Calculated properties

1. Ru7B3 [P63mc]: HSE06 hybrid DFT electronic DOS in a window of about ±0.4 eV centered on the Fermi energy 0.609 states/eV per atom
2. Mg2SeIBr [C2/m, no. 12]: DFT-LDA atomic volume 24.9 Å^3/atom
3. Cu2MgSe2 [R-3m, no. 166]: vdW-DF-cx (remark: doubtful: it includes the strain energy of another functional's geometry) formation energy from the elements -0.51 eV/atom
4. Fe2NbTaB2 [Amm2, no. 38], substitutional Ga on the B site (Ga_{B}) (site 1 of 2), 1 out of 10: OFR2 electronic DOS in a window of about ±0.4 eV centered on the Fermi energy 0.389 states/eV per atom, spin polarization ratio near the Fermi energy -9.18 %, net spin magnetic moment per cell 20.03 μ_B, largest atomic spin magnetic moment 2.378 μ_B
5. Nb10Ge7 (11-20) [P-31m, no. 162], 7.8 Å thick film: r²SCAN+rVV10 (remark: doubtful: it includes the strain energy of another functional's geometry) E_surf 2.46 J/m²
6. rhombohedral AlBiO3 [R3c, no. 161]: GW (G0W0 from HSE06) calculated largest gap near E_F 4.328 eV, calculated E_LUMO − E_HOMO 4.328 eV
7. rubidium tin trichloride [R-3, no. 148], neutral Rb monovacancy (V_{Rb}), 30 atoms/cell: DFT-LDA calculated largest gap near E_F 3.349 eV, calculated E_LUMO − E_HOMO 0.021 eV
8. TaNb2Si2Ge4 [P1]: PET-OMAD-S (machine-learned potential) VRH shear modulus G 110.5 GPa, E_Hill 268.3 GPa, highest Γ-point phonon frequency of the simulation cell 343.1 1/cm, enthalpy of mixing ΔH_mix from the C222 end members TaNb2Ge6 and TaNb2Si6 12.21 meV/atom, Hill-averaged Poisson ratio 0.214, polycrystalline longitudinal sound velocity 5.952 km/s
9. Ti5NbAl2C4 [P-3m1]: r2SCAN meta-GGA a-axis length 3.088 Å, c-axis length 18.68 Å
10. Pd2B (0 0 1) [Pnnm, no. 58], 4.7 Å thick film: DFT-LDA (remark: doubtful: it includes the strain energy of another functional's geometry) E_surf 2.46 J/m²
11. Ga3InAsSb3 [Cm, no. 8]: r2SCAN meta-GGA a-axis length 6.235 Å, unit-cell edge length b 5.539 Å, c-axis length 10.85 Å
12. Mo2WNbSe8 [Imm2, no. 44]: HSE06 hybrid DFT (remark: doubtful: the cell's symmetry or starting geometry may have kept it from a lower structure) electronic DOS in a window of about ±0.4 eV centered on the Fermi energy 0.192 states/eV per atom
13. MgSnIn4S8 [R3m]: r2SCAN meta-GGA a-axis length 7.794 Å, c-axis length 18.95 Å
14. Sn2VTaSe8 [P-1, no. 2]: r²SCAN+D3(BJ) formation energy from the elements -0.63 eV/atom
15. WCr2PtN [P4/mmm], neutral Pt vacancy, 40-atom cell, from the pure elements: r2SCAN meta-GGA (remark: doubtful: it includes the strain energy of another functional's geometry) formation energy 1.93 eV
16. Al4AgNi3 [P4/mmm, no. 123], neutral Ni-on-Ag antisite (Ni_{Ag}), 32 atoms/cell: DFT-LDA electronic DOS in a window of about ±0.4 eV centered on the Fermi energy 0.382 states/eV per atom
17. Ti2Pd3 [C2/m], Ag substituting for Ti, 1 in 12: r2SCAN meta-GGA energy of substitution 0.91 eV
18. Al2Mg6Sr [P4/mmm, no. 123], neutral B interstitial (B_{i}), 72 atoms per supercell, pure elements as reference: WC (remark: doubtful: it includes the strain energy of another functional's geometry) formation energy 1.15 eV
19. Zr2RuPt3Si4 [P-4m2], Ta substituting for Zr, 1 in 8: vdW-DF2 (remark: doubtful: it includes the strain energy of another functional's geometry) energy of substitution 1.90 eV
20. BaAgVTe3 [P21/m], (100) surface, 7.8 Å film: MS1 magnetic moment per atom 0.33 μB/atom
21. PdMnP [P31m, no. 157], neutral P monovacancy (V_{P}) (3-fold site), 27 atoms/cell: SCAN+rVV10 electronic DOS in a window of about ±0.4 eV centered on the Fermi energy 0.558 states/eV per atom, spin polarization ratio near the Fermi energy -22.31 %, net spin magnetic moment per cell 28.54 μ_B, largest atomic spin magnetic moment 3.724 μ_B
22. Ge2N2O [Cmc21, no. 36], substitutional Au on the Ge site (Au_{Ge}), 1 out of 12: r2SCAN meta-GGA net spin magnetic moment per cell 1 μ_B, largest atomic spin magnetic moment 0.282 μ_B
23. AgCaSr (1 0 0) [I4mm, no. 107], 5.7 Å thick film: SevenNet-0 (machine-learned potential) E_surf 0.40 J/m²
24. Mo2S2SeTe [C2/m, no. 12], sheet, 1-layer slab: HSE06+D3 (remark: doubtful) IP 5.42 eV
25. barium hexafluorotitanate, (11-20) film, ~7 Å thick, outermost F replaced by H: HSE06 hybrid DFT conduction band minimum below the vacuum level 3.02 eV
26. Ni9Mn2Sb [P4/mmm, no. 123], substitutional Pb on the Sb site (Pb_{Sb}), 1 out of 4: SevenNet-l3i5 (machine-learned potential) energy of substitution 1.36 eV
27. AuInSn [P63mc], neutral Au vacancy, 24-atom cell: r2SCAN meta-GGA electronic DOS in a window of about ±0.4 eV centered on the Fermi energy 0.399 states/eV per atom
28. SnGe2 [Imma], (001) surface, 12.0 Å film, hydrogen-capped: MACE-MPA-0 (machine-learned potential) surface energy referenced to the bulk and molecular H2 0.509 J/m²
29. BiSm2O2 [I4/mmm, no. 139]: DFT (PBEsol) a-axis length 3.902 Å, c-axis length 13.81 Å, volumetric mass density 8.557 g/cc, average distance from each atom to its closest neighbor 2.525 Å, minimum distance between any two atoms 2.254 Å [experimental value: a = 3.953 Å (powder)]
30. Cu5Mg (1 0 0) [C2/m, no. 12], 11.6 Å thick film: HSEsol (remark: doubtful: it includes the strain energy of another functional's geometry) E_surf 1.71 J/m²
31. Zn8S6TeSe [Pm, no. 6]: HSE06 hybrid DFT median of the energy distribution of optical transitions 6.888 eV
32. Ru2Co [P-3m1], (0001) surface, 6.3 Å film: DFT (PBEsol) average distance from each atom to its closest neighbor 2.492 Å, distance between the top and bottom atomic planes of the slab 3.962 Å, minimum distance between any two atoms 2.492 Å